DFT results

## Sc$_3$ZnN (Pm-3m, No. 221)
DFT (LDA) results
V/N: 16 Å³ per atom

## Mg$_3$BN$_3$ (magnesium boronitride) (P4/mmm, No. 123)
PET-OMAD-S (machine-learned potential) results
ΔH$_f$: -0.9 eV/atom

## chalcostibite copper antimony disulphide, ε_[001] = -1%, uniaxial
hybrid DFT (HSE06) results
calculated band-gap energy: 1.6 eV
measured: CuSbS2 (Pnma): optical gap = 1.5 eV (surface oxidised to antimony oxide, optical measurements)

## SnGe$_3$O$_4$ (P1, No. 1), (001) in-plane biaxial strain of +1.5%
r2SCAN+rVV10 results
strain energy per atom: 1.548 meV per atom
average in-plane stress (tensile positive): 0.978 GPa

## AlB$_4$N$_5$ (Imm2, No. 44)
DFT (PBEsol) results
G$_{VRH}$: 266.9 GPa
VRH Young's modulus: 630.7 GPa
ν (Hill average): 0.182
empirically predicted hardness H$_V$: 40.30 GPa
aggregate compressional wave velocity V$_P$: 14.04 km s⁻¹

## AlW$_4$ (I4/m, No. 87)
r2SCAN+SOC results
electronic DOS in a window of about ±0.2 eV centered on the Fermi energy: 0.474 states/eV per atom

## Ni$_2$CuTi (I4/mmm, No. 139)
vdW-DF-cx results
electronic DOS in a window of about ±0.2 eV centered on the Fermi energy: 0.451 states/eV per atom
mean Fermi velocity ⟨v$_F$⟩: 3.907 10⁵ m/s

## Cs2MoOF5 (I4mm), -1.2% biaxial strain in the (001) plane
hybrid DFT (HSE06) results
lattice strain perpendicular to the (001) planes: 1.270 %

## HfTiZr$_6$Pd$_4$ (I4mm, No. 107)
TM results
V/N: 19 Å³ per atom

## CrCu$_5$ (Cmmm, No. 65)
PBEsol+DMFT results
remark: not the ground state
largest local d moment surviving at long times in the paramagnet: 4.087 μ_B
largest equal-time local magnetic moment of any d shell: 4.205 μ_B

## MgRhAl (P-62m, No. 189)
BLYP results
ΔH$_f$: -0.7 eV/atom

## PtTeI$_2$ (P2$_1$/m, No. 11)
DSH results
calculated direct gap E$_g$,dir: 1.336 eV

## Ba$_2$CoIr$_3$As$_4$ (C222, No. 21)
hybrid DFT (HSE06) results
ΔH$_f$: -0.7 eV/atom

## Hf$_2$VS$_3$Te$_3$ (P3m1, No. 156), same cell size and shape as Hf$_2$NbS$_3$Te$_3$
r2SCAN+rVV10 results
electronic DOS in a window of about ±0.2 eV centered on the Fermi energy: 0.408 states/eV per atom
spin polarisation near the Fermi level: 54.86 %
maximum local spin moment: 1.596 μ_B

## ordered SiS$_{0.5}$Te$_{0.5}$Se (No. 8)
vdW-DF2 results
remark: doubtful
directionally averaged hole effective mass (harmonic mean): 1.897 m₀

## hexagonal-diamond germanium, ε_[1-100] = +1%, uniaxial
DFT (r2SCAN) results
V/N: 23 Å³ per atom
measured: unstrained Ge (Fd-3m): volume = 22.64 Å³/atom (298 K, diffraction)

## TaNbC$_2$ (P-6m2, No. 187)
DFT (r2SCAN) results
electronic DOS in a window of about ±0.2 eV centered on the Fermi energy: 0.408 states/eV per atom
mean Fermi velocity ⟨v$_F$⟩: 6.501 10⁵ m/s
direction-averaged Drude plasma frequency: 6.364 eV
Drude ħω_p (ab-plane component): 5.600 eV
intraband plasma energy for polarisation parallel to the c axis: 7.667 eV
ρ$_{0λ}$ averaged over transport directions: 9.005 10⁻¹⁶ Ω m²

## RbSnSb (R3m, No. 160)
PET-MAD-S 1.6 (machine-learned potential) results
softest optical mode frequency at q = 0 (negative if unstable): 68.70 cm⁻¹
average κ$_L$ at 300 K: 3.149 W/(m·K)
κ$_{lat}$ ⊥ c at 300 K: 3.620 W/(m·K)
κ$_L$ along the c axis at 300 K: 2.208 W/(m·K)
directionally averaged lattice thermal conductivity at 300 K without isotope scattering: 3.205 W/(m·K)

## BaRhIrAl$_2$ (I-4m2, No. 119)
DFT (r2SCAN) results
density ρ: 7.689 g/cc
mean nearest-neighbour (NN) spacing: 2.659 angstrom
unit-cell parameter a: 4.440 angstrom
lattice parameter c: 10.66 angstrom
average of the 4 shortest interatomic distances from the Al site: 2.457 angstrom

## HfZrInAl (P4mm, No. 99)
HSEsol results
softest optical mode frequency at q = 0 (negative if unstable): 95.35 cm⁻¹

## BiInO3 (R3c)
DFT (r2SCAN) results
ΔH$_f$: -1.6 eV/atom

## SnS (P3m1), +0.75% biaxial strain in the (0001) plane
B3LYP results
calculated direct gap E$_g$,dir: 2.245 eV
measured: unstrained SnS (α, orthorhombic): smallest direct gap = 1.3 eV

## TaVCu$_6$Zn$_4$ (I4/mmm, No. 139), at 5 GPa
hybrid DFT (HSE06) results
calculated band-gap energy: 0.0 eV

## CsK2ScP2O8 (P-3m1)
r2SCAN+D3(BJ)-ATM results
ΔH$_f$: -2.8 eV/atom